We ran PBEsol+D3 on ZnSr2O2ClBr [No. 107] and found that its calculated minimum direct energy gap is 3.599 eV.
When Pt4GaSi [P4/mmm] is calculated with MACE-MPA-0 (machine-learned potential), the G_VRH is 37.02 GPa, the Young's modulus E in the Hill approximation is 103.7 GPa, the single-crystal elastic constant C11 is 233.7 GPa, the single-crystal elastic constant C12 is 152.0 GPa, the single-crystal elastic constant C13 is 156.4 GPa and the single-crystal elastic constant C33 is 186.4 GPa.
When CoB [No. 62] (biaxially strained by +1.6% in the (001) plane) is calculated with r2SCAN meta-GGA, the lowest q = 0 optical phonon frequency ν_opt (minus sign if imaginary) is 185.6 cm-1.
When AgLi3Te [No. 176] is calculated with revTPSS, the calculated energy band gap is 0.00 eV.
When NaAgMgSnS4 [I-4] is calculated with r2SCAN meta-GGA (remark: doubtful), the hole conductivity effective mass (directional harmonic mean) is 1.363 m₀.
When InZr2Mg [No. 225] is calculated with DFT-LDA, the formation energy per atom is -0.13 eV atom⁻¹.
We ran GW (G0W0 from HSE06) on CdCu2GeTe4 [No. 121] (+1.6% uniaxial deformation along [001]) and found that its calculated energy band gap is 0.57 eV.
We ran r2SCAN meta-GGA on Sr2Pd [Fm-3m] and found that its formation energy per atom is -0.43 eV atom⁻¹.
When Al2AsBi [C222] is calculated with r2SCAN meta-GGA, the formation energy per atom is -0.28 eV atom⁻¹.
We ran HSE06 hybrid DFT on IrW3 [No. 223] (lattice fixed to that of Cr3Ir) and found that its lowest q = 0 optical phonon frequency ν_opt (minus sign if imaginary) is 139.2 cm-1.
When AlInLi2SeS3 [No. 1] is calculated with DFT (PBEsol), the lowest q = 0 optical phonon frequency ν_opt (minus sign if imaginary) is 82.70 cm-1.
We ran DFT (PBEsol) on SrMgAgSn2 [I-4m2] and found that its single-crystal elastic constant C33 is 96.22 GPa, its single-crystal elastic constant C44 is 25.77 GPa, its ħω_p (directional average) is 4.165 eV, its in-plane Drude plasma frequency is 4.464 eV, its intraband plasma energy for polarisation parallel to the c axis is 3.491 eV and its direction-averaged resistivity scaling figure of merit (ρ0λ) is 25.21 10⁻¹⁶ Ω m².
We ran MACE-MPA-0 (machine-learned potential) on GeAl2ZrO6 [No. 164] (remark: doubtful: it relaxed to a cell whose proportions differ from the given one's by over 8%) and found that its V/N is 11.1 Å³/atom.
In the lab, unstrained Fe2MnSi (Fm-3m) shows a volume of 10.92 Å³/atom (diffraction). We ran DFT (PBEsol) on Fe2MnSi [No. 225] (biaxially strained by +0.8% in the (110) plane) and found that its V/N is 10.6 Å³/atom.
We ran r2SCAN meta-GGA on Pb7S5SeTe [No. 160] and found that its formation energy per atom is -0.65 eV atom⁻¹.
When Mg3ZnGe4O12 [C2] is calculated with DFT-LDA (remark: doubtful: it includes the strain energy of another functional's geometry), the mixing energy relative to MgGeO3 and ZnGeO3 in the C2/c structure is -0.147 meV atom⁻¹.
When BiSc2Sb5S12 [No. 1] is calculated with r2SCAN meta-GGA, the volumetric mass density is 4.056 g/cc, the mean nearest-neighbor separation is 2.490 angstrom, the cell length a is 8.106 angstrom, the cell length b is 8.169 angstrom, the unit-cell parameter c is 8.178 angstrom and the mean bond length at the Bi site for 6-fold coordination is 2.888 angstrom.
When RuTiZr [No. 107] is calculated with PET-OMat-S (machine-learned potential), the formation energy per atom is -0.43 eV atom⁻¹.
When Na3Li3TePo2 [Imm2] (+2.25% uniaxial strain along [001], other dimensions held) is calculated with r2SCAN meta-GGA, the static dielectric constant is 9.0.
When V2MgO6 [No. 12] is calculated with PBEsol+U+D3(BJ)-ATM, the calculated energy band gap is 2.75 eV.
When NiCoGe2Si2 [No. 166] is calculated with HISS, the calculated energy band gap is 0.00 eV.
When BiLaNa2S4 [No. 10] is calculated with PET-OMat-S (machine-learned potential), the formation energy per atom is -1.31 eV atom⁻¹.
When IrCdRbI2Br2Cl2 [No. 1] is calculated with PET-MAD-S 1.6 (machine-learned potential), the bulk modulus B0 is 15 GPa.
When ScFe2MoN [No. 123] (lattice fixed to that of MoFe2GaN) is calculated with r2SCAN meta-GGA (remark: without LO-TO splitting), the highest Γ-point phonon frequency is 628 cm-1.